Computed values

| Compound | Symmetry | Case | Functional | Cell volume per atom [Å3/atom] | lab value |
|---|---|---|---|---|---|
| YRh3B2 | #191 | - | PBEsol | 12.9 | - |
| antiperovskite La3InN | #221 | - | r²SCAN | 27.1 | volume = 26.96 Å³/atom (diffraction) |
| LuInGa2 | P4/mmm | - | r²SCAN | 20.0 | - |
| MoO2F2 | R3m | - | r²SCAN | 16.4 | - |
| ReSeS | #2 | - | r2SCAN+rVV10 | 19.7 | - |
| BaAuH | #129 | - | r2SCAN+rVV10 | 23.7 | - |
| Na2PdP2O7 | #2 | - | r2SCAN+rVV10 | 14.0 | Na2PdP2O7 (C2/c): volume = 12.96 Å³/atom (diffraction) |
| CaAl2O4 | #11 | - | HSE06 | 10.3 | CaAl2O4 (P21/c): volume = 12.73 Å³/atom (diffraction) |
| Rb2Li2HfSe4 | #12 | - | r²SCAN | 25.6 | - |
| BiZrCl6 | #87 | - | r2SCAN+D4 | 28.6 | - |
| Li2SnBi | #123 | - | r2SCAN+rVV10 | 22.1 | - |
| RbAu4In2 | #140 | - | r2SCAN+rVV10 | 23.1 | volume = 23.06 Å³/atom (293 K, diffraction) |
| Ta3Nb3BeSn2 | #189 | - | r²SCAN | 18.1 | - |
| GeNbS4 | P-3m1 | - | r²SCAN | 20.5 | - |
| TeI2Br | #12 | - | r2SCAN+D4 | 43.4 | - |
| NbBeSi | P4/nmm | - | r²SCAN | 13.0 | - |
| CoMnN2 | R-3m | - | r²SCAN | 8.4 | - |
| AgSr2BiS4 | #65 | - | r²SCAN | 25.2 | - |
| NbSe2I2 | #12 | - | optB86b-vdW | 29.9 | - |
| RuAl2 | #70 | - | r2SCAN+rVV10 | 13.7 | - |
| arsenopyrite-type FeAsTe | - | - | r²SCAN | 17.9 | - |
| RbInSe2 | #92 | - | r2SCAN+rVV10 | 33.5 | RbInSe2 (C2/c): volume = 32.77 Å³/atom (diffraction) |
| ZrSe2S | #11 | - | r2SCAN+rVV10 | 22.8 | - |
| Hg3SnF6 | #58 | spin polarisation off | r²SCAN | 17.6 | - |